Calculations on the Ag_{Rh} defect in Y4RhAl (F-43m) (sublattice concentration 1/4) with r2SCAN+SOC yield a N(E) within ~0.4 eV of EF of 0.847 states/eV per atom. With HISS, we obtain for the (001) surface of KMnO4 (Pnma) (11.1 Å film) a calculated minimum direct band gap of 3.949 eV. Calculations on the Sn_{Sb} defect (4-fold site) in Ru9Zn7Sb8 (Fm-3m) (sublattice concentration 1/8) with mBEEF yield a N(E) within ~0.4 eV of EF of 0.703 states/eV per atom. With r2SCAN+SOC, we obtain for a (110)-oriented surface of Nb5V (C2/m) (6.1 Å thick film) a WF of 3.50 eV. Calculations on the neutral Mg_{Ta} defect in Mg4Ta3MnN8 (R-3m) (32-atom cell, μi = μi(pure element)) with r2SCAN meta-GGA yield a defect formation energy of 0.43 eV. With HSE06 hybrid DFT, we obtain for Ge substituting for As (9-fold site) in SrRh6As4 (P-6m2) (1 in 12) a N(E) within ~0.4 eV of EF of 0.349 states/eV per atom. With DFT (PBEsol), we obtain for the neutral Bi_{Ni} defect in Ni3In2Bi (P-6m2) (36-atom simulation cell) a N(E) within ~0.4 eV of EF of 0.523 states/eV per atom. With r2SCAN meta-GGA, we obtain for the Sc_{Hf} defect (site 2 of 2) in Sr3CaHf4O12 (Pm) (sublattice concentration 1/8) (remark: doubtful) a ΔE_sub of 3.18 eV. Calculations on Ni5PdAgBi (Amm2) with HSE06 hybrid DFT (remark: doubtful: the cell isn't fully relaxed) yield a magnetic moment per atom of 0.51 Bohr magnetons per atom. Calculations on the Ni_{Al} defect in YPd5Al2 (Fmmm) (sublattice concentration 1/8) with HSE06 hybrid DFT yield a N(E) within ~0.4 eV of EF of 0.292 states/eV per atom. Calculations on the Pt_{Pd} defect in SrMgPdSi2 (I-4m2) (sublattice concentration 1/5) with DFT (PBEsol) yield a N(E) within ~0.4 eV of EF of 0.347 states/eV per atom. With DFT (PBEsol), we obtain for a (11-20)-oriented surface of AgAlSe2 (P3m1) (3.7 Å thick film) (remark: doubtful: the cells may differ in a second way, such as a distortion that only some of them made, so their differences needn't come from the stated change) a calculated band gap of 2.41 eV. In the lab, bulk AgAlSe2 (chalcopyrite, I-42d) shows a band gap of 2.55 eV. With DFT (PBEsol), we obtain for the (110) surface of ScRhCuAl (F-43m) (8.7 Å film) a N(E) within ~0.2 eV of EF of 0.614 states/eV per atom. With PBEsol+DMFT, we obtain for the Cd_{Pt} defect in L10 NiPt (P4/mmm) (12.5% Cd doping) a maximum long-time d-shell magnetic moment in the paramagnetic phase of 0.325 Bohr magnetons and a max. instantaneous d moment of 1.049 Bohr magnetons. Calculations on the Nb_{Si} defect (site 2 of 2) in α-Si3N4 (sublattice concentration 1/24) with optB86b-vdW yield a calculated max. energy gap near EF of 2.663 eV and a calculated HOMO-LUMO energy gap ΔEHL of 0.133 eV. When undoped Si3N4 (P31c) is measured, the optical gap is 5.6 eV (powder, diffuse reflectance edge). With r2SCAN meta-GGA, we obtain for a (10-11)-oriented surface of Cu3Al2 (R-3m) (7.0 Å thick film) (remark: doubtful) a N(E) within ~0.2 eV of EF of 0.338 states/eV per atom.